Ag1 In1 Pd2 Sc4 (No. 166) (-1% biaxial strain in the (11-20) plane) was studied in r2SCAN, where its calculated band gap equals 0.00 eV.
Within HSE06, hexagonal LiO (+1.5% uniaxial strain along [1-100]) is found to have a volume of 8.1 Å³ per atom. Experimentally, unstrained LiO (P63/mmc) has a volume of 8.37 Å³/atom (diffraction).
Ga1 Sn1 Ti6 (No. 25) was studied in OFR2 (remark: doubtful: it includes the strain energy of another functional's geometry), where its formation energy equals -0.31 eV per atom.
Within TASK, Cd1 I4 V1 (No. 12) is found to have a largest spin moment on one atom of 2.826 μB.
Within MACE-MPA-0 (machine-learned potential), Nb1 O5 Ta1 (No. 71) is found to have a formation energy of -2.88 eV per atom.
YSc2In2N5 (I4/mmm) was studied in r²SCAN+rVV10 (remark: doubtful: it includes the strain energy of another functional's geometry), where its formation energy equals -1.30 eV per atom.
CuF3 (C2/m) was studied in HSE06+D3(BJ), where its extinction coefficient at 589 nm equals 0.000.
Zr2Pd2InP (I-42d) was studied in r2SCAN, where its volume equals 19.9 Å³ per atom.